First-principles data

1. rhombohedral S (R-3): SevenNet-l3i5+D3(BJ) (machine-learned potential) (remark: doubtful: it relaxed to a cell whose proportions differ from the given one's by over 8%; without LO-TO splitting) highest optical phonon frequency at Γ 477 cm^-1; vs measured: highest zone-centre phonon 471 cm⁻¹ (183 K, Raman)
2. GaAsSSe3 (P1): DFT (PBEsol) (remark: without LO-TO splitting) highest optical phonon frequency at Γ 371 cm^-1
3. InGa4Sb2As3 (R3m): r2SCAN meta-GGA (remark: without LO-TO splitting) highest optical phonon frequency at Γ 255 cm^-1
4. Ti5In3 (Cmmm): r2SCAN meta-GGA (remark: without LO-TO splitting) highest optical phonon frequency at Γ 265 cm^-1
5. WNbS2Se2 (P-6m2): HSE06+D3(BJ) (remark: without LO-TO splitting) highest optical phonon frequency at Γ 440 cm^-1
6. GeSe2 (P63mc): rVV10 (remark: doubtful: it relaxed to a cell whose proportions differ from the given one's by over 8%; without LO-TO splitting) highest optical phonon frequency at Γ 248 cm^-1
7. Sc2InN3 (Immm): DFT (PBEsol) (remark: without LO-TO splitting) highest optical phonon frequency at Γ 547 cm^-1
8. MgCdZn2Te4 (P-42m): r2SCAN meta-GGA (remark: without LO-TO splitting) highest optical phonon frequency at Γ 265 cm^-1
9. La4SnGe3 (Cm): DFT (PBEsol) (remark: without LO-TO splitting) highest optical phonon frequency at Γ 173 cm^-1
10. Ba2AuIn3 (Cm), -1.5% biaxial strain in the (001) plane: CHGNet 0.3.0 (machine-learned potential) (remark: without LO-TO splitting) highest optical phonon frequency at Γ 79 cm^-1
11. K3SbTe3 (R3m): MACE-MPA-0 (machine-learned potential) (remark: without LO-TO splitting) highest optical phonon frequency at Γ 155 cm^-1
12. CdZnSi2As4 (I-4): PBEsol+D3 (remark: without LO-TO splitting) highest optical phonon frequency at Γ 404 cm^-1
13. SrCaPt3Zn (R3m): MACE-MPA-0 (machine-learned potential) (remark: without LO-TO splitting) highest optical phonon frequency at Γ 201 cm^-1
14. Sr2AgP (R-3m): PET-OMat-S (machine-learned potential) (remark: without LO-TO splitting) highest optical phonon frequency at Γ 205 cm^-1
15. NaCaInF6 (P3): DFT (PBEsol) (remark: without LO-TO splitting) highest optical phonon frequency at Γ 424 cm^-1
16. Mg2Zr3O8 (C2/m): SevenNet-0 (machine-learned potential) (remark: without LO-TO splitting) highest optical phonon frequency at Γ 632 cm^-1
17. Hf2VW (Fm-3m): DFT (PBEsol) (remark: without LO-TO splitting) highest optical phonon frequency at Γ 191 cm^-1
18. rock-salt YN (Fm-3m): WC (remark: without LO-TO splitting) highest optical phonon frequency at Γ 186 cm^-1
19. NbRuN2 (Pmc21): SevenNet-0 (machine-learned potential) (remark: without LO-TO splitting) highest optical phonon frequency at Γ 666 cm^-1
20. Pd3Al2 (I4/mmm): PET-OMat-S (machine-learned potential) (remark: without LO-TO splitting) highest optical phonon frequency at Γ 291 cm^-1
21. Ga4InAs5 (I-4m2): r2SCAN meta-GGA (remark: without LO-TO splitting) highest optical phonon frequency at Γ 274 cm^-1
22. MgZn5S4Se2 (P3m1): r2SCAN meta-GGA (remark: without LO-TO splitting) highest optical phonon frequency at Γ 393 cm^-1
23. InAl4Sb5 (R3m): PET-OMat-S (machine-learned potential) (remark: without LO-TO splitting) highest optical phonon frequency at Γ 315 cm^-1
24. WMo3N4 (P-3m1): DFT (PBEsol) (remark: without LO-TO splitting) highest optical phonon frequency at Γ 610 cm^-1
25. NaGeO6I (P312): HSE06 hybrid DFT (remark: without LO-TO splitting) highest optical phonon frequency at Γ 742 cm^-1
26. epsilon-Ag3Sn, +0.75% uniaxial strain along [010]: DFT (PBEsol) (remark: without LO-TO splitting) highest optical phonon frequency at Γ 163 cm^-1
27. ZnGa2SiAs4 (I-42m), +2% biaxial strain in the (100) plane: HSE06 hybrid DFT (remark: without LO-TO splitting) highest optical phonon frequency at Γ 383 cm^-1
28. AuCd5 (P-62m): DFT (PBEsol) (remark: without LO-TO splitting) highest optical phonon frequency at Γ 154 cm^-1
29. YNiB2 (Amm2), +0.75% uniaxial strain along [100]: HSE06 hybrid DFT (remark: without LO-TO splitting) highest optical phonon frequency at Γ 1035 cm^-1
30. YCo2P2 (I4/mmm): HSE06 hybrid DFT (remark: without LO-TO splitting) highest optical phonon frequency at Γ 404 cm^-1
31. CuIn2AsSe2 (I-4m2): WC (remark: without LO-TO splitting) highest optical phonon frequency at Γ 222 cm^-1
32. AuNiSb (F-43m): HSE06 hybrid DFT (remark: without LO-TO splitting) highest optical phonon frequency at Γ 211 cm^-1